Simulation summary

ordered Cd0.75Zn0.25S0.75Te0.25 (Pm, No. 6), ε_biax = +0.5% in the (010) plane by r2SCAN meta-GGA (remark: without LO-TO splitting) => top zone-centre optical mode 295 cm^-1
HP-Bi2O3, ε_biax = -1.6% in the (10-10) plane by DFT-LDA => volume 15 A^3/atom [experiment: unstrained Bi2O3 (P-421c): volume 16.91 Å³/atom (diffraction)]
VB2 (R-3m), +1.6% uniaxial strain along [0001] by r2SCAN meta-GGA => lowest zone-centre optic mode frequency (negative when imaginary) 274.3 cm^-1
Pt2CoNiCu2Al4 (Cm, No. 8) by PET-OMat-S (machine-learned potential) => transverse sound velocity vt of the polycrystalline aggregate 2.446 km s⁻¹, Debye temperature from elastic wave velocities 334.2 K
LaOBr (P4/nmm) by LAK (remark: doubtful: it includes the strain energy of another functional's geometry) => formation enthalpy -3.4 eV/atom
InGa3P2Sb2 (Pm) by r²SCAN+SOC => formation enthalpy -0.2 eV/atom
Ca2Ag3 (Immm, No. 71) by DFT (PBEsol) => volume 23 A^3/atom
TiMoSi2C4 (P3m1, No. 156) by r2SCAN meta-GGA => volume 12 A^3/atom
InP, ε_biax = -1% in the (110) plane by r²SCAN0 => calculated minimum direct band gap 2.485 eV, ΔE vs. the undeformed cell 2.523 meV/atom, avg. in-plane stress (+ = tension) -1.516 GPa [experiment: InP (F-43m): band gap 1.3 eV (p-type)]
LiSrSb (P4/nmm, No. 129) by DFT (PBEsol) => calculated minimum direct band gap 0.683 eV
YAlB (Cmcm, No. 63) by PET-OMat-S (machine-learned potential) => volume 18 A^3/atom
CdIn2GeSbAs3 (Cm, No. 8), uniaxially strained by +1.5% along [010], zero transverse strain by r2SCAN meta-GGA (remark: doubtful: differences from other cells or methods may come from unequal k-meshes, smearings or other settings) => lowest zone-centre optic mode frequency (negative when imaginary) 46.21 cm^-1
Ba2AlTaO6 (P4/mmm) by B3LYP => calculated bandgap 2.5 eV
LaCuO2 (P63/mmc, No. 194), ε_biax = +0.5% in the (0001) plane by TM => ΔE vs. the undeformed cell 0.298 meV/atom, avg. in-plane stress (+ = tension) 0.889 GPa
monoclinic Cu2SnS3, uniaxial strain ε = -1% along [001] by DFT (PBEsol) (remark: without LO-TO splitting) => top zone-centre optical mode 348 cm^-1
YSI (R-3m, No. 166) by optB86b-vdW => volume 31 A^3/atom